When InZrLu$_2$ (P4/mmm) is calculated with DFT (PBEsol), the elastic constant C13 is 62.56 GPa, the elastic constant C33 is 97.11 GPa, the elastic constant C44 is 70.67 GPa, the Poisson's ratio (Hill average) is 0.253, the longitudinal speed of sound in a polycrystal is 3.669 km/s and the transverse speed of sound in a polycrystal is 2.111 km/s.
We ran DFT (PBEsol) on Ga$_2$MgTe$_4$ (I$\bar{4}$) and found that its lattice constant a is 6.119 Å, its lattice constant c is 11.75 Å, its density is 5.088 g/cm³, its mean distance to the nearest neighbour is 2.655 Å and its mean distance from Te to its 3 nearest neighbours is 2.689 Å.
When NiCo$_2$Nb (P4/mmm) is calculated with r²SCAN-L, the density of states within about 0.2 eV of the Fermi level is 0.419 states/eV per atom, the mean Fermi velocity is 2.986 10⁵ m/s, the spin polarisation near the Fermi level is -79.29 % and the largest spin moment on one atom is 0.536 μB.
When RbPN$_2$ (Fd$\bar{3}$m) is calculated with DFT (r2SCAN), the volume is 13.0 Å³/atom.
We ran DFT (r2SCAN) on NaRbTeCl$_6$ (P312) (under uniaxial strain of -2.4% in the [1$\bar{1}$00] direction) and found that its lowest optical phonon at the zone centre (negative if imaginary) is 21.44 cm⁻¹, its mean electronic relative permittivity is 2.771 and its long-wavelength refractive index (mean over directions) is 1.665.
We ran hybrid DFT (HSE06) on HfNbO4 (I41md) (remark: doubtful: the run may have ended in a false, metastable or unconverged electronic or spin state) and found that its lowest optical phonon at the zone centre (negative if imaginary) is 45.35 cm⁻¹.
When Ru$_2$Nb (I4/mmm) is calculated with HISS+SOC, the density of states within about 0.2 eV of the Fermi level is 0.427 states/eV per atom and the mean Fermi velocity is 6.289 10⁵ m/s.
When NbMo (Fd$\bar{3}$m) is calculated with PET-OMAD-S (machine-learned potential), the volume is 16.3 Å³/atom.
When YCd2AsO6 (R3) is calculated with DFT (r2SCAN), the hole mass (harmonic mean over directions) is 2.797 m_e.
We ran DFT (r2SCAN) on YLiOS (P4/nmm) (remark: doubtful: two programs disagree under PBEsol) and found that its lattice thermal conductivity along the c axis at 300 K is 3.591 W/(m K).
We ran r²SCAN+D3(BJ) on SiSSe (Cmmm) (at 2 GPa) and found that its volume is 22.5 Å³/atom.
We ran PET-OMAD-S+D3(BJ) (machine-learned potential) on Ca$_5$AsP$_7$ (Cm) and found that its formation energy is -0.97 eV/atom.
We ran PET-OMAD-S (machine-learned potential) on ordered Ge$_{0.8}$Sn$_{0.1}$Si$_{0.1}$ (Cm) and found that its volume is 23.5 Å³/atom.
When HfZrTi2S8 (P3m1) (-3% uniaxial strain along [11-20], other dimensions held) is calculated with rVV10 (remark: without LO-TO splitting), the highest zone-center phonon frequency is 366 cm-1.
We ran optB88-vdW on ordered Sn$_{0.375}$Si$_{0.125}$Ge$_{0.5}$ (Amm2) and found that its density of states within about 0.2 eV of the Fermi level is 0.082 states/eV per atom.
In the lab, Si (diamond cubic, Fd-3m) shows a highest zone-centre phonon of 520 cm⁻¹ (single crystal, micro-Raman). When BC8 silicon is calculated with WC (remark: without LO-TO splitting), the highest zone-center phonon frequency is 458 cm-1.